SevenNet-l3i5 (machine-learned potential) predicts that V2N in I41/amd, No. 141 has a mean atomic volume of 10.5 Å³/atom.

PBE+D3(BJ) gives ZrWS2Te2 in Pm, No. 6 a mean atomic volume of 23.4 Å³/atom.

PBE predicts that YNb in Cm (-2% uniaxial strain along [100]) has a mean atomic volume of 24.5 Å³/atom.

PBEsol predicts that berlinite (AlPO4) in P3221 (-4.5% uniaxial strain along [11-20]) has a mean atomic volume of 12.8 Å³/atom. Measurements on unstrained AlPO4 (P3221) find a volume of 12.88 Å³/atom (298 K, diffraction).

Tersoff (force field) gives Ge7Si in P3m1, No. 156 a mean atomic volume of 22.3 Å³/atom.

PBEsol gives InAlO3 in R32 (-2% biaxial strain in the (10-10) plane) a mean atomic volume of 10.3 Å³/atom.

AM05 predicts that Ta2SrBa3O9 in P-3m1, No. 164 (ε_biax = +1% in the (11-20) plane) has a mean atomic volume of 15.8 Å³/atom. Measurements on unstrained Ta2SrBa3O9 (P63/mmc) find a volume of 16.34 Å³/atom (diffraction).

PBEsol gives GeSiN2O in Cm (-2.4% biaxial strain in the (001) plane) a mean atomic volume of 12.5 Å³/atom.

CHGNet 0.3.0 (machine-learned potential) predicts that BaSrTi2O6 in Fm-3m (-2.4% biaxial strain in the (110) plane) has a mean atomic volume of 12.3 Å³/atom.

PBEsol predicts that SnSiGe2 in P-4m2, No. 115 has a mean atomic volume of 24.7 Å³/atom.

PBE predicts that HfY2GeO7 in Cm, No. 8 ([010] axis strained uniaxially by +0.8%) has a mean atomic volume of 15.5 Å³/atom.

PBEsol gives CuYOS in Pmm2, No. 25 (ε_biax = +2.4% in the (001) plane) a mean atomic volume of 16.9 Å³/atom.

PBE predicts that AlNbO4 in P-4m2 (at 8 GPa) has a mean atomic volume of 9.6 Å³/atom.

rev-vdW-DF2 gives ZrHfCl8 in P2, No. 3 a mean atomic volume of 27.1 Å³/atom.

PBEsol predicts that InGaN2 in P4/mmm, No. 123 has a mean atomic volume of 11.2 Å³/atom.

r2SCAN predicts that AgLaO3 in Pm-3m, No. 221 has a mean atomic volume of 13.4 Å³/atom.